1. orthorhombic Ge2N2O (Cmc2_1, #36): AM05 (remark: doubtful: it includes the strain energy of another functional's geometry) E_form -0.63 eV atom⁻¹
2. trigonal Mo3CrC2N2 (P-3m1, #164): MACE-MPA-0 (machine-learned potential) polycrystalline shear modulus in the Voigt-Reuss-Hill approximation 161.3 GPa, E_VRH 424.9 GPa, C11 598.4 GPa, C12 248.8 GPa, C13 270.6 GPa, C33 716.1 GPa
3. tetragonal NiRuHf2 (P4/mmm, #123): GGA-PBEsol (remark: doubtful: it includes the strain energy of another functional's geometry) E_form -0.56 eV atom⁻¹
4. rhombohedral Al2Ru4NbTi (R-3m, #166), neutral Ti_Nb defect, 32-atom supercell, elemental reference states: GGA-PBEsol formation enthalpy -0.34 eV
5. TaNb2N3 (P-62m): revPBE average DOS within approximately ±0.4 eV of the Fermi level 0.101 states/eV per atom
6. TiMoC (P3m1): GGA-PBE minimum optical phonon frequency ω_min at the Γ point (imaginary modes negative) 171.2 cm^-1
7. AlScGaN3 (I4mm), (110) surface, 6.5 Å film: vdW-DF E_vac − E_VBM 4.14 eV
8. gallium monotelluride, sheet: vdW-DF-cx theoretical bandgap energy 1.54 eV
9. rock-salt lithium chloride: GGA-PBEsol volume 16.2 Å^3/atom [experimental value: volume 17.00 Å³/atom (diffraction)]
10. rhombohedral CdPbTe2 (R-3m, #166): MACE-MPA-0 (machine-learned potential) bulk modulus 42 GPa
11. L10-ordered GaMn: DFT-LDA unit cell dimension a 2.648 Å, c lattice constant 3.490 Å, theoretical density 8.456 g/cm³, nearest-neighbor distance averaged over all atoms 2.560 Å, smallest interatomic separation 2.560 Å
12. orthorhombic SnGeO4 (010) (Cmmm, #65), 9.8 Å thick layer: GGA-PBEsol electron affinity 6.25 eV